First-principles data

Experimentally, NiFe (alloy, Fm-3m) has a saturation moment per atom of 1.64 μB (magnetic induction). When NiFe [Fmmm, no. 69] is calculated with DFT-PBEsol, the net spin moment is 1.57 μB/atom. Measurements on KCrSe2 (R-3m) find a saturation moment per atom of 0.6825 μB (in a saturating field, 2 K, vibrating-sample magnetometry). We ran DFT-r2SCAN on KCrSe2 [R-3m, no. 166] and found that its net spin moment is 0.75 μB/atom. We ran DFT-PBE on La2NiAlO6 [P4/mmm, no. 123] and found that its net spin moment is 0.02 μB/atom. We ran LDA (VWN) on TiAg [Pm-3m] (on the lattice of MgAg) and found that its net spin moment is 0.46 μB/atom. When Ca2MgV2O7 [Cmc21] is calculated with PBE+U, the net spin moment is 0.00 μB/atom. When MnPdPtNi [Pmmm, no. 47] (at 4 GPa) is calculated with DFT-PBE, the net spin moment is 1.20 μB/atom. When HfTi2VO8 [Pmmm, no. 47] (-3% uniaxial strain along [001], other dimensions held) is calculated with DFT-PBEsol, the net spin moment is 0.08 μB/atom. When monoclinic Cr3Se4 (-1% uniaxial strain along [010]) is calculated with DFT-PBE, the net spin moment is 1.42 μB/atom. We ran r²SCAN+rVV10 on InVS2Se2 [P3m1] (on the lattice of BiVS2Se2) and found that its net spin moment is 0.15 μB/atom. We ran DFT-PBE on MnFeCo3Ni3 [R-3m, no. 166] (+1.5% biaxial strain in the (0001) plane) and found that its net spin moment is 1.48 μB/atom. When MnPtNi6 [Fm-3m] (+2.25% uniaxial strain along [001]) is calculated with DFT-PBEsol, the net spin moment is 0.92 μB/atom. When VPd3Ni2SiGe2 [Pm] (+2.4% biaxial strain in the (001) plane) is calculated with revPBE, the net spin moment is 0.19 μB/atom. When VS2 [Pa-3, no. 205] (-1% biaxial strain in the (001) plane) is calculated with revPBE, the net spin moment is 0.51 μB/atom. When Gd3OSF5 [Pm] is calculated with PBE+U, the net spin moment is 2.10 μB/atom. When Hf2Ti2VN5 [Imm2] is calculated with revTPSS, the net spin moment is 0.12 μB/atom. When TiBiAl2O6 [R3, no. 146] (+1.5% shear strain between [11-20] and [1-100]) is calculated with DFT-PBEsol, the net spin moment is 0.10 μB/atom.